triclinic C₁₆H₈N₂ (P1̄), at p = 2 GPa by HSE06+D3 => a-axis length 3.630 Å, unit cell dimension b 8.063 Å, c-axis length 8.813 Å, density ρ 1.568 g/cm³, mean NN distance 1.166 Å, smallest first-neighbour distance of nitrogen 1.156 Å; vs measured: C16H8N2 (P-1): a = 3.798, b = 8.391, c = 9.099 Å (103 K, X-ray diffraction, on the paper's own axes)
In4NPSb2 (R3m), +3% biaxial strain in the (0001) plane by DFT (r2SCAN) => a-axis length 4.363 Å, c-axis length 41.67 Å, density ρ 5.423 g/cm³, mean NN distance 2.527 Å, smallest first-neighbour distance of nitrogen 2.153 Å, largest N–ligand distance in the first coordination shell 2.153 Å
K2TlPO4 (Imm2), -1.5% biaxial strain in the (001) plane by hybrid DFT (HSE06) => a-axis length 5.629 Å, unit cell dimension b 8.062 Å, c-axis length 6.117 Å, density ρ 4.517 g/cm³, mean NN distance 1.930 Å, smallest first-neighbour distance of oxygen 1.535 Å
orthorhombic divanadium pentoxide (Pmmn) by DFT (r2SCAN) => a-axis length 3.549 Å, unit cell dimension b 11.59 Å, c-axis length 4.272 Å, density ρ 3.438 g/cm³, mean NN distance 1.697 Å, smallest first-neighbour distance of vanadium 1.590 Å; vs measured: a = 3.545, b = 11.498, c = 4.345 Å (diffraction, on the paper's own axes), density = 3.357 g/cm³ (rhombic, 291 K)
tetragonal V₈Ta (I4/mmm), biaxial ε∥ = -0.75%, (001) plane by DFT (r2SCAN) => a-axis length 9.025 Å, c-axis length 3.046 Å, density ρ 7.878 g/cm³, mean NN distance 2.531 Å, smallest first-neighbour distance of tantalum 2.698 Å, largest Ta–ligand distance in the first coordination shell 3.054 Å
monoclinic C₁₄H₄S₁₂ (P2₁), uniaxial [100] strain of -1.6% by HSE06+D3 => a-axis length 6.381 Å, unit cell dimension b 18.23 Å, c-axis length 9.045 Å, density ρ 1.859 g/cm³, mean NN distance 1.432 Å, smallest first-neighbour distance of sulfur 1.732 Å
trigonal Sn₉Si₂C (P3m1), uniaxial [11̄00] strain of -2.4% by DFT (r2SCAN) => a-axis length 4.253 Å, c-axis length 21.75 Å, density ρ 5.452 g/cm³, mean NN distance 2.563 Å, smallest first-neighbour distance of carbon 2.204 Å, largest C–ligand distance in the first coordination shell 2.204 Å
Ta2O5 (C2/m) by hybrid DFT (HSE06) => a-axis length 8.615 Å, unit cell dimension b 6.675 Å, c-axis length 5.888 Å, density ρ 5.809 g/cm³, mean NN distance 1.870 Å, interaxial angle β in the conventional cell 131.7 deg; vs measured: Ta2O5 (phase not stated): density = 8.02 g/cm³
tetragonal Ti₂FePd₉ (P4/mmm) by DFT (PBEsol) => a-axis length 3.857 Å, c-axis length 11.56 Å, density ρ 10.71 g/cm³, mean NN distance 2.709 Å, smallest first-neighbour distance of palladium 2.694 Å, largest Pd–ligand distance in the first coordination shell 2.760 Å
trigonal Ga₃AlSe₃S (P3m1), biaxial ε∥ = -0.75%, (0001) plane by HSE06+D3 => a-axis length 3.681 Å, c-axis length 32.77 Å, density ρ 4.363 g/cm³, mean NN distance 2.413 Å, smallest first-neighbour distance of gallium 2.357 Å, largest Ga–ligand distance in the first coordination shell 2.503 Å
rhombohedral Sr₃Bi₂Se₆ (R3̄m), uniaxial [11̄00] strain of -2.4% by r²SCAN+D3(BJ) => a-axis length 4.227 Å, c-axis length 61.94 Å, density ρ 5.913 g/cm³, mean NN distance 2.989 Å, smallest first-neighbour distance of selenium 2.855 Å, largest Se–ligand distance in the first coordination shell 3.125 Å
CaTi2O4 (Cmcm) by DFT (r2SCAN) => a-axis length 3.083 Å, unit cell dimension b 9.719 Å, c-axis length 10.05 Å, density ρ 4.406 g/cm³, mean NN distance 2.048 Å; vs measured: a = 3.136, b = 9.727, c = 9.976 Å (diffraction, on the paper's own axes)